Computed values

MoCu3 [No. 194] by PBEsol -> near-Fermi-level density of states (DOS, window half-width ≈ 0.2 eV) 0.779 states/eV per atom
Ba2SrInO [No. 123] by HSEsol (remark: without LO-TO splitting) -> highest phonon wavenumber at q = 0 (without LO–TO splitting) 240 cm^-1
Ti3MoSi4C8 [No. 160], under 6 GPa by r2SCAN -> near-Fermi-level density of states (DOS, window half-width ≈ 0.4 eV) 0.213 states/eV per atom
α-tin, under +1.5% shear between [001] and [110] by WC -> near-Fermi-level density of states (DOS, window half-width ≈ 0.2 eV) 0.073 states/eV per atom
Pd7Al [I4/mmm], on the lattice of Ag7Al by r2SCAN -> near-Fermi-level density of states (DOS, window half-width ≈ 0.2 eV) 1.218 states/eV per atom
Ni5SnP [P4/mmm] by r2SCAN -> single-crystal elastic constant C33 281.2 GPa, single-crystal elastic constant C44 69.46 GPa, Poisson's ratio ν_H in the Hill approximation 0.343, polycrystalline longitudinal elastic wave velocity v_l 5.733 km/s, polycrystalline transverse sound velocity 2.806 km/s, θ_D from the mean sound velocity 408.3 K
LaPtAu2 [No. 15] by PBEsol -> V/N 21 Å³ per atom
CdLa2MnO6 [No. 146], R3 chemical order, 43% hetero-pairs by HISS -> calculated energy gap 4.3 eV
Co3PdNi2 [Amm2] by r2SCAN -> V/N 11 Å³ per atom
Cu2ZnSnS2Se2 [No. 42] by optB86b-vdW (remark: doubtful: it includes the strain energy of another functional's geometry) -> enthalpy of formation -0.5 eV/atom
Heusler MnCo2Si [Fm-3m], +2.4% biaxial strain in the (001) plane by LDA -> net spin moment 1.2 μB per atom; vs experiment: unstrained MnCo2Si (L2_1, Fm-3m): saturation moment per atom 1.2 μB
molybdenum trichloride [No. 221] by SCAN -> V/N 27 Å³ per atom; vs experiment: MoCl3 (C2/c): volume 22.32 Å³/atom (diffraction)
ZrPt3 [No. 139] by optB88-vdW -> B_0 218 GPa
Cd2Zn2TeS3 [No. 8] by rMS-RPBEl -> hole effective mass (harmonic mean over directions) 0.296 m0
NaCl-type gallium telluride, uniaxial strain ε = +1.5% along [001] by r2SCAN -> near-Fermi-level density of states (DOS, window half-width ≈ 0.2 eV) 0.403 states/eV per atom, mean Fermi speed 11.08 10⁵ m/s, energy relative to the unstrained structure 0.770 meV atom⁻¹, uniaxial stress σ (positive in tension) 0.962 GPa
Fe2CoPtNi2 [No. 99] by PBEsol -> near-Fermi-level density of states (DOS, window half-width ≈ 0.2 eV) 0.966 states/eV per atom, spin polarization near the Fermi level -60.39 %, largest local magnetic moment (spin contribution) 2.669 μB, E_MCA (positive: easy axis, negative: easy plane) 0.339 meV atom⁻¹, MCA energy density (+ easy axis, − easy plane) 4.681 MJ/m³, orbital magnetic moment μ_L of the most magnetic species 0.058 μB